DFT results

Al3P2As (space group Imm2) by DFT-LDA -> static relative permittivity 11
Li2SnF6 (space group P-31m), +1% uniaxial strain along [11-20] by r2SCAN meta-GGA -> static relative permittivity 7
ZnLiP (space group F-43m, cubic), under biaxial strain of +2% in the (001) plane, other dimensions fixed by DFT (PBEsol) -> static relative permittivity 16 [experiment: unstrained ZnLiP (zincblende, F-43m): static permittivity = 9.6]
AgAsO2 (space group C2), +1% uniaxial strain along [001] by DFT (PBEsol) -> static relative permittivity 9
t-HfO2, at 10 GPa by DFT (PBE) (remark: doubtful) -> static relative permittivity 44 [experiment: HfO2 (phase not stated) at ambient pressure: static permittivity = 25 (bulk value)]
MgZnO2 (space group R-3m), +1.5% uniaxial strain along [0001] by DFT (PBE) -> static relative permittivity 19
rutile GeO2 (space group P4_2/mnm, tetragonal), at 16 GPa by DFT (PBE) -> static relative permittivity 13 [experiment: GeO2 (P42/mnm) at ambient pressure: static permittivity = 14.5 (single crystal, in the basal plane, infrared reflectance)]
zinc-blende AlP (space group F-43m) by DFT (PBE) -> static relative permittivity 10 [experiment: static permittivity = 9.8 (300 K)]